First-principles data

[LAK] Au3AsS3 (R3c): calculated energy band gap = 1.77 eV
[PW91] Pb7S2Te5 (C2/m), neutral Li interstitial, 42-atom cell, from the pure elements (remark: doubtful: it includes the strain energy of another functional's geometry): energy of formation = 0.04 eV
[DFT (LDA)] (11-20)-oriented NiFeSi4 surface (R-3m), 3.8 Å film (remark: doubtful): electronic DOS in a window of about ±0.2 eV centered on the Fermi energy = 0.482 states/eV per atom
[PET-OMat-S (machine-learned potential)] ZrHf2ScN (Cmcm): polycrystalline transverse sound velocity = 2.628 km s⁻¹, Debye temperature from elastic wave velocities = 327.3 K
[PET-OMat-S (machine-learned potential)] 3C-AlN: V/N = 10.7 Å^3/atom [observed: AlN (P63mc): volume = 10.43 Å³/atom (diffraction)]
[DFT (LDA)] Mg4AsBr5 (P-62m): hole effective mass (harmonic mean over directions) = 1.504 m0, Hill-averaged shear modulus GH = 8.44 GPa, Young's modulus E in the Hill approximation = 23.48 GPa, second-order elastic constant C11 = 46.13 GPa, second-order elastic constant C12 = 42.77 GPa, second-order elastic constant C13 = 13.49 GPa
[DFT-PBE] HfZrO4 (P-4m2), Cu substituting for Zr, 1 in 4: a = 3.623 Å, c-axis length = 5.105 Å, average distance from the impurity site to the 4 nearest atoms = 1.968 Å
[PET-OMAD-S (machine-learned potential)] AlInSb2 (R3m), Ge on the Al site, 1 in 7: substitution energy E_sub = 0.69 eV
[DFT-PBE] ZnMgSe2 (P-4m2), Fe on the Mg site, 1 in 8: substitution energy E_sub = 2.57 eV
[DFT-r2SCAN] BiNb6Sb (Pm-3): electronic DOS in a window of about ±0.4 eV centered on the Fermi energy = 0.514 states/eV per atom
[DFT-r2SCAN] Nb2Zr3HfN6 (P-6m2), neutral antisite Zr on the Hf sublattice, 48-atom cell: electronic DOS in a window of about ±0.4 eV centered on the Fermi energy = 0.342 states/eV per atom
[DFT-PBEsol] (110)-oriented L10 FeNi surface, 7.0 Å film: surface energy γ = 2.77 J/m2